1. ilmenite-type ZnSnO3, Na_Zn, on 1 of 8 sublattice sites: DFT-r2SCAN theoretical widest gap near the Fermi level 2.319 eV, theoretical gap between filled and empty levels 0.000 eV; vs experiment: undoped ZnSnO3 (R-3): optical gap 3.7 eV (at an unstated temperature, by optical absorption)
2. B5N4P in I-4, S substituting for N, 1 in 16: DFT-r2SCAN lattice constant a 6.120 Å, lattice constant c 3.863 Å, mean distance from the doped site to its 4 nearest neighbours 1.874 Å, change in volume per atom 3.544 %
3. Ni4InSn6(001) slab in I-42m, thickness t = 14.1 Å: DFT-PBEsol density of states within about 0.2 eV of the Fermi level 0.477 states/eV per atom
4. HfPd2Cu in I4/mmm, (100) surface, 9.8 Å film: vdW-DF3-opt1 density of states within about 0.2 eV of the Fermi level 0.713 states/eV per atom
5. Y2IrNiAl in Imm2: DFT-PBEsol density of states within about 0.2 eV of the Fermi level 0.757 states/eV per atom
6. SrMgS2O8 in R-3, F_O (3-fold site), on 1 of 24 sublattice sites: DFT-HSE06 lattice constant c 21.62 Å, mean distance from the doped site to its nearest neighbour 1.929 Å, change in volume per atom 3.188 %
7. SiS2 in P21/c: PBEsol+D3(BJ) (remark: doubtful: it includes the strain energy of another functional's geometry) formation energy -0.8 eV/atom; vs experiment: SiS2 (Ibam): formation enthalpy -250.6 kJ/mol (298 K)
8. MnFe2CoNi2(110) slab in P4mm, thickness t = 3.5 Å: DFT-PBEsol surface energy 2.8 J/m2
9. In2AlAs2Sb(100) slab in I-4m2, thickness t = 10.8 Å: DFT-r2SCAN surface energy 0.6 J/m2
10. ZrTa2NbN4 in P4mm: DFT-PBEsol formation energy -1.3 eV/atom
11. Zn2CdS3(110) slab in Cmc21, thickness t = 11.7 Å: DFT (LDA) electron affinity 4.2 eV
12. Nb4AlC2 in Cmcm, Sn substituting for Al, 1 in 4: DFT-HSE06 density of states within about 0.4 eV of the Fermi level 0.341 states/eV per atom